First-principles data

Calculations on ordered PbS0.2Te0.8 (I4/mmm, tetragonal) (uniaxially strained by -1.5% along [100]) with PBE yield a cell length c of 32.25 Å, a theoretical density of 7.803 g/cm3, a nearest-neighbor distance averaged over all atoms of 3.148 Å, a minimum first-shell distance around S of 2.978 Å, a distance from sulfur to the furthest atom in its first coordination sphere of 3.228 Å and an average strain perpendicular to the loading direction of 0.461 %.

With PBEsol, we obtain for K4 Ni1 Pt1 (R-3m, rhombohedral) (uniaxially strained by -1% along [1-100]) a cell length c of 26.44 Å, a theoretical density of 3.168 g/cm3, a nearest-neighbor distance averaged over all atoms of 3.228 Å, a minimum first-shell distance around Ni of 3.270 Å, a distance from nickel to the furthest atom in its first coordination sphere of 3.373 Å and an average strain perpendicular to the loading direction of 0.347 %.

Calculations on Ga1 Mo3 Sn1 Zr3 (R3, rhombohedral) (uniaxially strained by +0.75% along [1-100]) with PBEsol yield a cell length c of 8.970 Å, a theoretical density of 8.660 g/cm3, a nearest-neighbor distance averaged over all atoms of 2.648 Å, a minimum first-shell distance around Sn of 2.885 Å, a distance from tin to the furthest atom in its first coordination sphere of 3.008 Å and an average strain perpendicular to the loading direction of -0.281 %.

Calculations on Al1 Fe1 La2 O6 (I4/m, tetragonal) ((110)-plane biaxial strain: -3%) with PBE yield a cell length c of 7.525 Å.

Calculations on Hf1 Nb1 O4 (P-4m2, tetragonal) (uniaxially strained by +0.75% along [100]) with PBEsol yield a cell length c of 5.033 Å, a theoretical density of 8.786 g/cm3, a nearest-neighbor distance averaged over all atoms of 2.048 Å, a minimum first-shell distance around Hf of 2.056 Å, a distance from hafnium to the furthest atom in its first coordination sphere of 2.064 Å and an average strain perpendicular to the loading direction of -0.238 %.

Calculations on La1 Ni2 Zn1 (P6_3/mmc, hexagonal) ((10-10)-plane biaxial strain: -1.5%) with PBE yield a cell length c of 16.24 Å, a theoretical density of 8.151 g/cm3, a nearest-neighbor distance averaged over all atoms of 2.627 Å, a minimum first-shell distance around Ni of 2.499 Å, a distance from nickel to the furthest atom in its first coordination sphere of 2.672 Å and a lattice strain perpendicular to the (10-10) planes of 1.429 %.

Calculations on ordered Si0.5Ge0.5 (P-6m2, hexagonal) ((10-10)-plane biaxial strain: -0.5%) with PBE yield a cell length c of 6.488 Å, a theoretical density of 3.818 g/cm3, a nearest-neighbor distance averaged over all atoms of 2.396 Å, a minimum first-shell distance around Ge of 2.419 Å, a distance from germanium to the furthest atom in its first coordination sphere of 2.491 Å and a lattice strain perpendicular to the (10-10) planes of 0.214 %.

Calculations on GeSi5N8 (I-4) (+1% biaxial strain in the (110) plane) with PBE yield a cell length c of 6.650 Å, a theoretical density of 3.784 g/cm3, a nearest-neighbor distance averaged over all atoms of 1.764 Å, a minimum first-shell distance around Si of 1.742 Å, a distance from silicon to the furthest atom in its first coordination sphere of 1.784 Å and a lattice strain perpendicular to the (110) planes of -0.550 %.

Calculations on ordered Sc0.8In0.2N (R-3m, rhombohedral) (uniaxially strained by -1.5% along [11-20]) with r2SCAN yield a cell length c of 39.26 Å, a theoretical density of 5.218 g/cm3, a nearest-neighbor distance averaged over all atoms of 2.247 Å, a minimum first-shell distance around In of 2.295 Å, a distance from indium to the furthest atom in its first coordination sphere of 2.325 Å and an average strain perpendicular to the loading direction of 0.317 %.

Calculations on Nb1 O6 Sr2 Ti1 (I4/m, tetragonal) (uniaxially strained by +2% along [100]) with r2SCAN yield a cell length c of 7.939 Å, a theoretical density of 5.396 g/cm3, a nearest-neighbor distance averaged over all atoms of 2.133 Å, a minimum first-shell distance around Sr of 2.718 Å, a distance from strontium to the furthest atom in its first coordination sphere of 2.918 Å and an average strain perpendicular to the loading direction of -0.497 %.

Calculations on S3 Sb1 Tl3 (R3m, rhombohedral) (uniaxially strained by +0.75% along [11-20]) with PBEsol yield a cell length c of 7.345 Å, a theoretical density of 7.354 g/cm3, a nearest-neighbor distance averaged over all atoms of 2.685 Å, a minimum first-shell distance around Sb of 2.456 Å, a distance from antimony to the furthest atom in its first coordination sphere of 2.458 Å and an average strain perpendicular to the loading direction of -0.219 %. Experimentally, unstrained S3 Sb1 Tl3 (R3m) has a = 9.519, c = 7.364 Å (diffraction).

With PBEsol, we obtain for Cu2 O4 Zn1 (I4_1/a, tetragonal) ((110)-plane biaxial strain: -1%) a cell length c of 7.979 Å, a theoretical density of 6.008 g/cm3, a nearest-neighbor distance averaged over all atoms of 1.864 Å, a minimum first-shell distance around Cu of 1.846 Å, a distance from copper to the furthest atom in its first coordination sphere of 1.865 Å and a lattice strain perpendicular to the (110) planes of 1.514 %.

Calculations on Cr1 Nb3 S6 (P6_322, hexagonal) ((10-10)-plane biaxial strain: +1%) with PBEsol yield a cell length c of 12.00 Å, a theoretical density of 5.095 g/cm3, a nearest-neighbor distance averaged over all atoms of 2.404 Å, a minimum first-shell distance around S of 2.378 Å, a distance from sulfur to the furthest atom in its first coordination sphere of 2.494 Å and a lattice strain perpendicular to the (10-10) planes of -0.428 %. In experiments on unstrained Cr1 Nb3 S6 (hexagonal Nb3CoS6 type, P6322), a = 5.741, c = 12.101 Å (powder x-ray diffraction).

With PBEsol, we obtain for Hf1 O8 Ta1 Zr2 (P-4m2, tetragonal) ((100)-plane biaxial strain: -1%) a cell length c of 10.10 Å, a theoretical density of 8.679 g/cm3, a nearest-neighbor distance averaged over all atoms of 2.067 Å, a minimum first-shell distance around Zr of 2.069 Å, a distance from zirconium to the furthest atom in its first coordination sphere of 2.341 Å and a lattice strain perpendicular to the (100) planes of 0.786 %.

With PBE, we obtain for Ge1 S1 (R3m, rhombohedral) (remark: doubtful) a cell length c of 9.943 Å.

With PBE+D3(BJ), we obtain for Bi2 S3 (R-3m, rhombohedral) (uniaxially strained by +1% along [11-20]) a cell length c of 27.25 Å, a theoretical density of 6.697 g/cm3, a nearest-neighbor distance averaged over all atoms of 2.775 Å, a minimum first-shell distance around S of 2.728 Å, a distance from sulfur to the furthest atom in its first coordination sphere of 2.969 Å and an average strain perpendicular to the loading direction of -0.334 %. When unstrained Bi2 S3 (bismuthinite, stibnite type, Pnma) is measured, the density is 6.8081 g/cm³ (299 K, X-ray diffraction).